When CdSe (P63mc) is measured, the volume is 28.05 Å³/atom (diffraction). Within PET-MAD-S 1.6 (machine-learned potential), tetragonal cadmium selenide (P42/mnm) is found to have a mean atomic volume of 30.3 Å^3/atom.
a monoclinic Ga2AlB2P5(010) slab (Cm) (3.5 Å slab) was studied in r2SCAN+D4, where its VBM depth below vacuum equals 5.83 eV.
Within r²SCAN, Ni substituting for Ir (site 3 of 3) in RuIr3 (C2/m) (1 in 24) is found to have a density of states N(E) averaged over approximately E_F ± 0.4 eV of 0.904 states/eV per atom.
Within r²SCAN, the (10-10) surface of TiRuP (P-62m) (16.1 Å film) is found to have an average nearest-neighbour interatomic distance of 2.429 Å, a vertical distance between the film's topmost and bottommost nuclei of 14.71 Å and a smallest interatomic separation of 2.344 Å.
tetragonal Si3Ge2Sn (I-4m2) was studied in PET-OMAD-S (machine-learned potential), where its elastic stiffness coefficient c44 equals 39.19 GPa, its ν_H equals 0.292 and its hardness (Vickers, empirical estimate) equals 5.039 GPa.
Within SCAN+rVV10, a 2D slab of rhombohedral hafnium diselenide (R-3m) (thickness 1 layer) is found to have a VBM depth below vacuum of 5.85 eV.
Within HSE06, monoclinic MgGa2GeO6 (C2/c) is found to have a cell length a of 9.103 Å, a lattice parameter b of 10.38 Å, a c-axis lattice parameter of 5.519 Å, a ρ_calc of 4.646 g/cm³, an average nearest-neighbour interatomic distance of 1.821 Å and a β (conventional cell) of 114.4 deg.
Within SOGGA, monoclinic Ag5F6 (C2/m) is found to have a density of states N(E) averaged over approximately E_F ± 0.4 eV of 0.472 states/eV per atom.
a Heusler HfNi2Ga(110) slab (8.5 Å slab) was studied in HSE06 (remark: doubtful: it includes the strain energy of another functional's geometry), where its specific surface energy equals 1.77 J/m^2.
Within SCAN+rVV10, K2NaI3 (Immm) is found to have a m_e* of 0.33 mₑ.
A Cl atom occupying a Se lattice site (Cl_Se) (site 3 of 3) in monoclinic Sb4Se3 (C2/m) (1 of 18 replaced) was studied in TM (remark: doubtful: it includes the strain energy of another functional's geometry), where its substitution energy equals -0.07 eV.
Within HSE06+D3(BJ), PtTeSe4 (P-1) (remark: doubtful: it includes the strain energy of another functional's geometry) is found to have an E_f of -0.07 eV per atom.